{"formula": "La5Zn2Al", "sg": "I4/mcm", "xc": "r2SCAN", "formation enthalpy [eV/atom]": -0.3}
{"formula": "Sc4CoCu2", "sg": "No. 65", "xc": "r2SCAN", "formation enthalpy [eV/atom]": -0.2}
{"formula": "Y6NiSi2S14", "sg": "No. 143", "xc": "r2SCAN", "formation enthalpy [eV/atom]": -1.8}
{"formula": "Ca2La3Mg3", "sg": "Immm", "xc": "r2SCAN", "formation enthalpy [eV/atom]": 0.0}
{"formula": "Cd4MnS5", "sg": "No. 160", "xc": "r²SCAN+rVV10", "formation enthalpy [eV/atom]": -0.8}
{"formula": "K3Au3Bi2", "sg": "R-3m", "xc": "r²SCAN+rVV10", "formation enthalpy [eV/atom]": -0.4}
{"formula": "Zr2Al3", "sg": "No. 83", "xc": "r2SCAN", "formation enthalpy [eV/atom]": -0.5, "experimental value": "Zr2Al3 (Fdd2): formation enthalpy -270 kJ/mol (Knudsen effusion)"}
{"formula": "Rb2LiMnBr5", "sg": "No. 36", "xc": "r²SCAN+U+rVV10", "formation enthalpy [eV/atom]": -1.7}
{"formula": "Mg2RuIr5B2", "sg": "P4/mbm", "xc": "r2SCAN", "formation enthalpy [eV/atom]": -0.4}
{"formula": "KLiWF6", "sg": "C2/c", "xc": "r²SCAN+U", "formation enthalpy [eV/atom]": -2.9}
{"formula": "Sc2PtAu", "sg": "No. 38", "xc": "r2SCAN", "formation enthalpy [eV/atom]": -1.1}
{"formula": "YSc2Ru2", "sg": "P4/mbm", "xc": "r2SCAN", "formation enthalpy [eV/atom]": -0.4}
{"formula": "NaCuPaS3", "sg": "No. 63", "xc": "r2SCAN", "formation enthalpy [eV/atom]": -1.4}
{"formula": "Li4HoEr3S8", "sg": "No. 166", "xc": "r2SCAN", "formation enthalpy [eV/atom]": -2.1}
{"formula": "LiCo(SO4)(OH)", "sg": "No. 14", "xc": "r²SCAN+U", "formation enthalpy [eV/atom]": -1.7}
{"formula": "Eu4Re6O19", "sg": "No. 197", "xc": "r2SCAN", "formation enthalpy [eV/atom]": -2.3}
{"formula": "FrAuGa", "sg": "No. 64", "xc": "r2SCAN", "formation enthalpy [eV/atom]": -0.3}
{"formula": "ordered Hf0.25Zr0.75P", "sg": "No. 156", "xc": "r2SCAN", "formation enthalpy [eV/atom]": -1.5}
{"formula": "BaNb3O7N", "sg": "No. 8", "xc": "r2SCAN", "formation enthalpy [eV/atom]": -2.7}
{"formula": "FrCuPaSe3", "sg": "Cmcm", "xc": "r²SCAN+rVV10", "formation enthalpy [eV/atom]": -1.4}
{"formula": "CaPtBi2", "sg": "No. 129", "xc": "r²SCAN+rVV10", "formation enthalpy [eV/atom]": -0.6}
{"formula": "Rb3BiPu2Te6", "sg": "No. 12", "xc": "r²SCAN+rVV10", "formation enthalpy [eV/atom]": -1.2}
{"formula": "Pb2HIO6", "sg": "No. 1", "xc": "r2SCAN", "formation enthalpy [eV/atom]": -0.8}
{"formula": "Sc8P4Se3", "sg": "No. 12", "xc": "r2SCAN", "formation enthalpy [eV/atom]": -1.7}